{"compound": "RbCu2VS4", "space_group": "Ama2", "system": "on the r2SCAN structure", "method": "mBJ", "calculated band gap [eV]": 1.4, "expt.": "band gap = 1.45 eV (optical measurement)"}
{"compound": "PbFCl-type strontium fluoride chloride", "method": "DFT (PBEsol)", "lattice constant a [Å]": 4.086, "lattice constant c [Å]": 6.912, "expt.": "a = 4.11 Å (E0_1 type)"}
{"compound": "Sm4GaSbS9", "space_group": "No. 41", "method": "revPBE", "lattice constant a [Å]": 13.833, "lattice constant b [Å]": 14.254, "lattice constant c [Å]": 14.600, "expt.": "a = 13.64, b = 13.983, c = 14.166 Å (293 K, diffraction, on the paper's own axes)"}
{"compound": "AlB2-type chromium diboride", "space_group": "No. 191", "method": "DFT (PBE)", "longitudinal speed of sound [km/s]": 9.83, "transverse speed of sound [km/s]": 6.00, "Debye temperature [K]": 992, "expt.": "Debye temperature = 570 K (calorimetric, low temperature, acoustic modes only convention, low-temperature heat capacity)"}
{"compound": "A15 trichromium silicide", "method": "HSE06 hybrid DFT", "remark": "in the listed cell's axes, as a mean over any domains of the calculated R-3c structure", "elastic constant C11 [GPa]": 175, "elastic constant C12 [GPa]": 57.5, "elastic constant C13 [GPa]": 57.5, "elastic constant C33 [GPa]": 175, "elastic constant C44 [GPa]": 82.6, "elastic constant C66 [GPa]": 82.6, "expt.": "C11 = 415.5 GPa (single crystal, ultrasonic wave speeds), C12 = 98.7 GPa, C44 = 129 GPa"}
{"compound": "EuCdGeS4", "space_group": "No. 40", "method": "r2SCAN meta-GGA", "volume [Å³/atom]": 24}
{"compound": "W5B21", "space_group": "No. 176", "method": "vdW-DF2", "lattice constant a [Å]": 9.044, "lattice constant c [Å]": 6.508}
{"compound": "DyGG garnet", "method": "revPBE", "formation energy [eV/atom]": -2.4}
{"compound": "LiCa3OsO6", "space_group": "No. 167", "method": "rVV10", "remark": "in its own antiferromagnetic order", "net magnetic moment [μB/atom]": 0.0}
{"compound": "L12 FePd3", "space_group": "Pm-3m", "method": "RPBE", "net magnetic moment [μB/atom]": 1.1, "expt.": "saturation moment per atom = 1.1 μB (Cu3Au type, atomically ordered, low temperature)"}
{"compound": "orthorhombic perovskite thulium orthoferrite", "method": "HSEsol", "remark": "4f moments left out", "spin moment of Fe [μB]": 3.94}
{"compound": "orthorhombic caesium lead bromide", "method": "PBE0", "calculated band gap [eV]": 3.4}
{"compound": "claudetite (diarsenic trioxide)", "method": "RPBE", "remark": "it relaxed far from the starting structure", "volume [Å³/atom]": 24, "expt.": "volume = 15.74 Å³/atom (diffraction)"}
{"compound": "caesium thiocyanate (CsSCN)", "space_group": "No. 62", "method": "AM05", "lattice constant a [Å]": 8.173, "lattice constant b [Å]": 6.585, "lattice constant c [Å]": 8.455, "expt.": "a = 7.978, b = 6.332, c = 8.332 Å (diffraction, on the paper's own axes)"}
{"compound": "B33 ZrNi", "space_group": "No. 63", "method": "revTPSS", "lattice constant a [Å]": 3.263, "lattice constant b [Å]": 9.900, "lattice constant c [Å]": 4.027, "expt.": "a = 3.268, c = 4.101 Å (on the paper's own axes)"}
{"compound": "L12 Zr3Al", "method": "PBE0", "spin moment of Zr [μB]": 0.00}